We ran HISS+SOC on tetragonal Cu₂HgSiSe₄ (I4̄2m) (biaxially strained by -4.5% in the (001) plane, cell otherwise fixed) and found that its calculated smallest valence-to-conduction band gap at the same k-point is 1.876 eV, its energy relative to the unstrained structure is 48.45 meV per atom and its average in-plane stress (σxx + σyy)/2 (tensile > 0) is -8.551 GPa. We ran HSE06 on monoclinic SrCd₂Bi₂ (C2/m) (in the SrZn₂Bi₂ lattice) and found that its calculated smallest valence-to-conduction band gap at the same k-point is 0.158 eV. We ran DD-PBE0 on cubic TeF₆ (tellurium(VI) fluoride) (Im3̄m) (pressurized to 8 GPa) and found that its calculated smallest valence-to-conduction band gap at the same k-point is 11.55 eV. We ran PBEsol on cubic Na₃TeF (Pm3̄m) (+3.6% [111] uniaxial strain) and found that its calculated smallest valence-to-conduction band gap at the same k-point is 2.331 eV. When rhombohedral Ga₆Si₅ (R3̄c) is calculated with r²SCAN+D3(BJ)-ATM, the calculated smallest valence-to-conduction band gap at the same k-point is 0.617 eV. When tetragonal InGa₂PAs₂ (I4̄m2) is calculated with r²SCAN+D3(BJ), the calculated smallest valence-to-conduction band gap at the same k-point is 0.849 eV. We ran HISS on LiTl2GaF6 (P-3m1) and found that its calculated smallest valence-to-conduction band gap at the same k-point is 6.535 eV. When rhombohedral Mg₃Zn₄S₅Se₂ (R3m) (shear strain of +1.2% between the [0001] and [112̄0] directions) is calculated with HSE06, the calculated smallest valence-to-conduction band gap at the same k-point is 2.950 eV, the energy relative to the unstrained structure is 0.194 meV per atom and the tangential stress is 0.235 GPa. When Al2S3 (Imm2) is calculated with HSE06, the calculated smallest valence-to-conduction band gap at the same k-point is 3.065 eV. In the lab, Al2S3 (P61) shows a band gap of 4.1 eV. We ran MS2 on triclinic HgGaAlS₃Se (P1) (-1% (010) biaxial strain) and found that its calculated smallest valence-to-conduction band gap at the same k-point is 1.997 eV. When rhombohedral Ge₂As₂S₂Te₃ (R3m) is calculated with HISS+SOC, the calculated smallest valence-to-conduction band gap at the same k-point is 0.185 eV. When trigonal K₃Ta₂BiO₉ (P3̄m1) (+2.25% (0001) biaxial strain) is calculated with HSE06, the calculated smallest valence-to-conduction band gap at the same k-point is 3.056 eV, the energy relative to the unstrained structure is 13.66 meV per atom and the average in-plane stress (σxx + σyy)/2 (tensile > 0) is 7.253 GPa. We ran DD-RSH-CAM on rhombohedral ordered W₀.₅Mo₀.₅O₂ (R3m) and found that its calculated smallest valence-to-conduction band gap at the same k-point is 2.212 eV. We ran r²SCAN0 on monoclinic Y₇InO₁₂ (Pm) and found that its calculated smallest valence-to-conduction band gap at the same k-point is 5.068 eV. We ran HSE03 on trigonal SrPbMg₂O₂S₂ (P3m1) and found that its calculated smallest valence-to-conduction band gap at the same k-point is 3.827 eV. When trigonal Sn₃S₂Se₄ (P3̄m1) (+1.5% (0001) biaxial strain) is calculated with HSE06+D3, the calculated smallest valence-to-conduction band gap at the same k-point is 1.878 eV, the energy relative to the unstrained structure is 5.347 meV per atom and the average in-plane stress (σxx + σyy)/2 (tensile > 0) is 1.981 GPa. When orthorhombic Tl₃VO₄ (thallium(I) orthovanadate) (Imm2) is calculated with PBEsol, the calculated smallest valence-to-conduction band gap at the same k-point is 2.352 eV. When cubic MgO₂ (magnesium dioxide) (Pa3̄) (-3% [001] uniaxial strain) is calculated with PBEsol, the calculated smallest valence-to-conduction band gap at the same k-point is 4.047 eV. In experiments on MgO2 (Pa-3), the optical gap is 4.41 eV (nanostructure, UV-Vis absorption). When trigonal Th₂N₂Se (P3̄m1) (+2% [11̄00] uniaxial strain) is calculated with HSE06, the calculated smallest valence-to-conduction band gap at the same k-point is 2.451 eV. When rhombohedral ordered Mg₀.₅Zn₀.₅O (R3m) (-3% [112̄0] uniaxial strain) is calculated with TASK, the calculated smallest valence-to-conduction band gap at the same k-point is 3.229 eV. In the lab, Mg0.5Zn0.5O (alloy, P63mc) shows a band gap of 4.5 eV (film). We ran PBEsol+U+SOC on tetragonal Hg₄SSe₂Te (P4̄m2) (remark: doubtful: the gap is so narrow that the bands may be crossed or inverted) and found that its calculated smallest valence-to-conduction band gap at the same k-point is 0.021 eV. We ran mBJ on cubic BaSiO₃ (barium metasilicate) (Pm3̄m) (in the SrSiO₃ lattice) and found that its calculated smallest valence-to-conduction band gap at the same k-point is 4.076 eV. We ran DD-RSH-CAM on In2GaAlAs3P (Cm) (-1% biaxial strain in the (001) plane) and found that its calculated smallest valence-to-conduction band gap at the same k-point is 1.352 eV. We ran r²SCAN+D3(BJ) on La3YS6 (P3m1) (-1.5% biaxial strain in the (11-20) plane) and found that its calculated smallest valence-to-conduction band gap at the same k-point is 2.487 eV. When zinc-blende cadmium(II) telluride (shear strain of +3.38% between the [001] and [110] directions) is calculated with HSE06, the calculated smallest valence-to-conduction band gap at the same k-point is 1.425 eV. In experiments on unstrained CdTe (cubic, F-43m), the band gap is 1.44 eV (direct). When K2Zn2AsSb (P-6m2) is calculated with HSE06, the calculated smallest valence-to-conduction band gap at the same k-point is 0.371 eV. When rhombohedral CdAs₂PbO₆ (R3) (in the CdSb₂PbO₆ lattice) is calculated with DSH, the calculated smallest valence-to-conduction band gap at the same k-point is 3.224 eV. When monoclinic AlGaSb₂O₈ (P2) (-1% (001) biaxial strain) is calculated with r²SCAN+rVV10, the calculated smallest valence-to-conduction band gap at the same k-point is 2.816 eV. We ran B3PW91 on wadsleyite (dimagnesium silicate) and found that its calculated smallest valence-to-conduction band gap at the same k-point is 6.924 eV. In the lab, Mg2SiO4 (forsterite, Pnma) shows a band gap of 8.4 eV (single crystal). When monoclinic ZnSnO₃ (zinc tin trioxide) (C2/m) is calculated with Hartree-Fock, the calculated smallest valence-to-conduction band gap at the same k-point is 11.64 eV. Experimentally, ZnSnO3 (R-3) has a band gap of 3.7 eV (powder, optical absorption). When K2LiScI2Br4 (I4/m) (+1.5% biaxial strain in the (110) plane, other dimensions held) is calculated with r2SCAN, the calculated smallest valence-to-conduction band gap at the same k-point is 3.235 eV. We ran HSE06 on cubic ordered Sn₀.₅Ge₂.₅N₄ (F4̄3m) (-0.8% (001) biaxial strain) and found that its calculated smallest valence-to-conduction band gap at the same k-point is 3.197 eV.